How well do first-principles methods describe C4H6N4O4 (P-1)?

Volume: measured: 8.92 Å³/atom (120 K, diffraction); 9.98 Å³/atom (293 K, diffraction) | calculated: r²SCAN+rVV10 8.54 Å³/atom